crystal & symmetry & case & functional & remark & computed bandgap energy [eV] & measured \\
\hline
Mn$_{3}$Co$_{3}$Sn$_{2}$ & P-4m2, No. 115 & biaxial ε$_{∥}$ = -0.8%, (001) plane & rSCAN & - & 0.00 & - \\
tetragonal perovskite KNbO$_{3}$ & - & - & GW (G₀W₀@PBE) & - & 2.79 & - \\
Cu2ClI & P3m1 & - & PBE0 & - & 2.25 & - \\
ordered InGa$_{0.5}$Al$_{0.5}$O$_{3}$ & P-6m2, No. 187 & biaxial ε$_{∥}$ = +1%, (0001) plane & DFT-PBEsol & - & 1.54 & - \\
HfSi$_{3}$O$_{8}$ & C2, No. 5 & at 9 GPa & DFT-PBEsol & - & 3.75 & - \\
PbGe$_{2}$SnTe$_{5}$ & P3m1, No. 156 & +3% equibiaxial strain in (0001), other strain components zero & rev-vdW-DF2 & - & 0.00 & - \\
Y$_{2}$ScBN$_{4}$ & P2/m, No. 10 & - & GW (G₀W₀@PBE) & doubtful: the step to a band edge, which was taken from another method's bands, may not hold here & 0.62 & - \\
SnPtS4 & C2/m & - & GLLB-SC & - & 1.04 & - \\
wurtzite AlAs & - & constrained to the GaAs lattice & DFT-PBE & - & 1.68 & unstrained AlAs (phase not stated): band gap 2.23 eV (4 K, indirect) \\
BN & F-43m, No. 216 & - & hybrid DFT (HSE06) & - & 5.97 & band gap 6.0 eV (cubic (zincblende), indirect) \\
ordered CuGa$_{0.5}$Al$_{0.5}$O$_{2}$ & P-3m1, No. 164 & biaxial ε$_{∥}$ = +1.2%, (0001) plane & GW (G₀W₀@PBE) & - & 2.52 & unstrained CuGa0.5Al0.5O2 (alloy, R-3m): band gap 2.84 eV (optical absorption) \\
ordered Ge$_{0.5}$Si$_{0.5}$O$_{2}$ & P321, No. 150 & - & HSE06@PBE & - & 5.86 & - \\